Formula	Symmetry	System	Functional	Mean lattice thermal conductivity κ<sub>L</sub> at room temperature (BTE, machine learning potential) [W/(m·K)]	BTE-calculated κ<sub>latt</sub> in the direction of easiest heat flow at room temperature (ML interatomic potential) [W/(m·K)]	Phonon thermal conductivity κ<sub>ph</sub> in the direction where it is lowest, from the Boltzmann equation with an ML potential at room temperature [W/(m·K)]	MLIP-based Boltzmann-transport lattice thermal conductivity anisotropy (highest/lowest direction) at room temperature	Directionally averaged lattice thermal conductivity κ<sub>L</sub> of the isotopically pure crystal at room temperature from the phonon BTE with an ML potential [W/(m·K)]	Mean ratio of phonon linewidth to phonon frequency at room temperature from the Boltzmann equation with MLIP force constants [%]	measured
samarium oxyfluoride	P6<sub>3</sub>/m, hexagonal	temperature: 300	Boltzmann equation in PET-OMat, on a structure that the potential relaxed and DFT didn't	3.63	4.54	3.17	1.43	3.65	3.4	-
La<sub>6</sub>WO<sub>12</sub>	R-3, rhombohedral	temperature: 300	Boltzmann equation in PET-MAD, on a structure that the potential relaxed and DFT didn't	2.89	3.35	2.66	1.26	2.89	3.4	-
lanthanum oxysulfide	P6<sub>3</sub>/mmc, hexagonal	temperature: 300	Boltzmann equation in PET-MAD, on a structure that the potential relaxed and DFT didn't	8.19	9.01	6.54	1.38	8.21	1.7	La2O2S (hexagonal, P-3m1): thermal conductivity = 0.05 W/(cm K) (single crystal)
potassium hexafluoroaurate	R-3, rhombohedral	temperature: 300	Boltzmann equation in PET-MAD, on a structure that the potential relaxed and DFT didn't	0.91	1.04	0.85	1.23	0.91	5.1	-
silver gallium oxide	Pna2<sub>1</sub>, orthorhombic	temperature: 300	Boltzmann equation in PET-MAD, on a structure that the potential relaxed and DFT didn't	0.91	0.96	0.84	1.15	0.91	6.6	-
AuScO<sub>2</sub>	R-3m, rhombohedral	temperature: 300	Boltzmann equation in PET-MAD, on a structure that the potential relaxed and DFT didn't	18.45	25.61	14.86	1.72	18.45	1.5	-
SrGeS<sub>2</sub>	C2/m, monoclinic	temperature: 300	Boltzmann equation in PET-MAD (on a structure that the potential relaxed and DFT didn't)	3.60	5.20	2.00	2.63	3.60	2.0	-
NaScGeO4	Pnma	temperature: 300	Boltzmann equation in PET-MAD, on a structure that the potential relaxed and DFT didn't	4.08	5.73	1.32	4.33	4.11	1.9	-
rubidium trisulfide	Cmc2<sub>1</sub>, orthorhombic	temperature: 300	Boltzmann equation in PET-MAD, on a structure that the potential relaxed and DFT didn't	0.73	0.82	0.66	1.24	0.73	6.3	-
K<sub>2</sub>Ni<sub>2</sub>PdTe<sub>4</sub>	Fddd, orthorhombic	temperature: 300	Boltzmann equation in PET-OMat, on a structure that the potential relaxed and DFT didn't	0.40	0.51	0.22	2.32	0.40	6.9	-
orthorhombic HgPbAs6P8	Pnma	temperature: 300	Boltzmann equation in PET-MAD, on a structure that the potential relaxed and DFT didn't	1.00	2.40	0.28	8.49	1.00	2.4	-
ScTaO4	I41md	temperature: 300	Boltzmann equation in PET-MAD, on a structure that the potential relaxed and DFT didn't	8.21	10.73	6.95	1.54	8.21	2.2	-
Ti<sub>3</sub>Fe<sub>4</sub>Os<sub>2</sub>Si<sub>3</sub>	I-4m2, tetragonal	temperature: 300	Boltzmann equation in PET-OMat, on a structure that the potential relaxed and DFT didn't	14.15	15.58	11.29	1.38	14.76	0.4	-
K<sub>3</sub>Na<sub>2</sub>ThP<sub>3</sub>	C2/m, monoclinic	temperature: 300	Boltzmann equation in PET-MAD, on a structure that the potential relaxed and DFT didn't	0.55	0.65	0.49	1.33	0.55	6.8	-
CsZnSb<sub>2</sub>	P2<sub>1</sub>/c, monoclinic	temperature: 300	Boltzmann equation in PET-MAD, on a structure that the potential relaxed and DFT didn't	0.43	0.65	0.24	2.74	0.43	3.4	-
LiSc<sub>3</sub>B<sub>2</sub>O<sub>8</sub>	C2/m, monoclinic	temperature: 300	Boltzmann equation in PET-MAD, on a structure that the potential relaxed and DFT didn't	4.88	5.94	3.98	1.49	4.93	3.6	-
FePTe	P2<sub>1</sub>/c, monoclinic	temperature: 300	Boltzmann equation in PET-MAD, on a structure that the potential relaxed and DFT didn't	17.93	19.76	15.25	1.30	18.60	0.4	-
cobalt diarsenide	P2<sub>1</sub>/c, monoclinic	temperature: 300	Boltzmann equation in PET-MAD, on a structure that the potential relaxed and DFT didn't	24.43	28.27	18.17	1.56	24.43	0.3	thermal conductivity = 11.7 W/(m K) (polycrystal, 300 K, total thermal conductivity)
RbBaSb	P63/mmc	temperature: 300	Boltzmann equation in PET-MAD, on a structure that the potential relaxed and DFT didn't	0.98	1.02	0.97	1.05	0.99	3.8	-
t-lanthanum vanadate	-	temperature: 300	Boltzmann equation in PET-MAD, on a structure that the potential relaxed and DFT didn't	6.87	9.38	5.61	1.67	6.87	2.0	-
TiFeOsSi	P4/nmm	temperature: 300	Boltzmann equation in PET-OMat, on a structure that the potential relaxed and DFT didn't	17.33	19.14	13.73	1.39	18.05	0.5	-
BaGeTeO6	P312	temperature: 300	Boltzmann equation in PET-MAD (on a structure that the potential relaxed and DFT didn't)	7.70	9.30	4.50	2.08	7.80	1.2	-
sodium aurate	C2/m, monoclinic	temperature: 300	Boltzmann equation in PET-MAD, on a structure that the potential relaxed and DFT didn't	16.32	39.70	3.29	12.07	16.33	2.8	-
Rb3Na2ThP3	C2/m	temperature: 300	Boltzmann equation in PET-MAD, on a structure that the potential relaxed and DFT didn't	0.63	0.72	0.56	1.29	0.63	4.0	-